Calculated properties

compound, symmetry, case, theory, remark, result, expt.
Ag2HgGeS2Se2, Fmm2, "(110) surface, 14.4 Å film", HSE06 hybrid DFT, -, computed bandgap energy 1.27 eV, -
orthorhombic ordered Ba0.5Sr0.5PtSn3, #38, -, HSE06 hybrid DFT, -, compression modulus 70 GPa, -
orthorhombic Rb2TlBr3(100) surface, #71, t_film = 9.5 Å, r2SCAN meta-GGA, -, valence band maximum below the vacuum level 5.30 eV, -
monoclinic Ba2GaSnAs(010) surface, #11, t_film = 4.6 Å, r2SCAN meta-GGA, -, valence band maximum below the vacuum level 3.50 eV, -
LaFeSi3, I4mm, "(100) surface, 8.3 Å film", DFT (PBEsol), -, DOS within ~0.2 eV of E_F 0.628 states/eV per atom, -
orthorhombic HfNb2IrO8(100) surface, #65, t_film = 10.2 Å, HSEsol, doubtful: it includes the strain energy of another functional's geometry, surface energy per unit area 1.96 J/m², -
rhombohedral ordered SnS0.2Te0.8(11-20) surface, #166, t_film = 6.6 Å, DFT-LDA, doubtful: it includes the strain energy of another functional's geometry, surface energy per unit area 0.47 J/m², -
CuP2BiSe6, R-3, "sheet, 2 layers", rev-vdW-DF2, -, computed bandgap energy 1.07 eV, "bulk CuP2BiSe6 (P-31c): band gap = 1.2 eV (powder, 295 K, diffuse reflectance)"
triclinic La6Bi2AsTe3, #2, -, TM, -, DOS within ~0.4 eV of E_F 0.452 states/eV per atom, -
monoclinic Y6AuAg5, #10, "point defect Ca_Y (14-fold site), 1 out of 12", HSE06 hybrid DFT, -, substitutional energy 0.26 eV, -
Ir2CoZn, R3m, "(11-20) surface, 5.4 Å film", DFT (PBEsol), -, DOS within ~0.2 eV of E_F 1.190 states/eV per atom; spin polarisation in the vicinity of the Fermi level -15.66 %; maximum local spin moment 1.827 μ_B, -
SrLa2Ag2Al7, C2/m, "Pb substituting for Ag, 1 in 6", HSE06 hybrid DFT, -, DOS within ~0.4 eV of E_F 0.290 states/eV per atom, -
CsAlTe2, I4/mcm, "(100) surface, 13.5 Å film", DFT-LDA, -, computed direct band gap 2.083 eV, -
tetragonal Pd9AuSn2, #123, "point defect V_Pd⁰ (site 2 of 4), pure-element reservoirs, 24-atom supercell", SevenNet-l3i5 (machine-learned potential), -, formation enthalpy 0.94 eV, -
tetragonal ScGeTe(100) surface, #129, t_film = 17.2 Å, PET-OMat-S (machine-learned potential), -, surface energy per unit area 0.86 J/m², -
hexagonal ZrIrSn, #190, "point defect Ga_Sn, 1 out of 12", r²SCAN-L, -, DOS within ~0.4 eV of E_F 0.372 states/eV per atom, -
Pt4CuSe8, R-3m, "neutral Pt interstitial, 26-atom cell", DFT (PBEsol), -, DOS within ~0.4 eV of E_F 0.285 states/eV per atom, -
tetragonal Nb4N3, -, "point defect Pb_Nb (5-fold site), 25% Pb doping", DFT (PBEsol), -, DOS within ~0.4 eV of E_F 0.363 states/eV per atom, -
trigonal Zn3S2Te(11-20) surface, #156, t_film = 4.0 Å, HSE06 hybrid DFT, -, valence band maximum below the vacuum level 6.48 eV, -
rhombohedral InBi2Te4, #166, "point defect Te_In⁰, pure-element reservoirs, 28-atom supercell", rVV10, -, formation enthalpy 1.17 eV, -
rhombohedral NaLa2TaO6, #146, "point defect F_O (site 1 of 2), 1 out of 24", DFT (PBEsol), -, a-axis lattice constant 5.848 Å; c-axis lattice parameter 14.16 Å; mean dopant–nearest-neighbour distance 2.223 Å; atomic volume change ΔΩ/Ω_0 -0.335 %, -
Nb3Te4, P63/m, "Se substituting for Te (6-fold site), 1 in 16", HSE06 hybrid DFT, -, substitutional energy -0.63 eV, -
monoclinic CaTl2I4(100) surface, #12, t_film = 19.6 Å, r2SCAN meta-GGA, "doubtful: the cells may differ in a second way, such as a distortion that only some of them made, so their differences needn't come from the stated change", computed bandgap energy 3.20 eV, -
tetragonal TiFePt2, #123, "point defect Fe_Ti⁰, pure-element reservoirs, 32-atom supercell", r2SCAN meta-GGA, doubtful, formation enthalpy 1.50 eV, -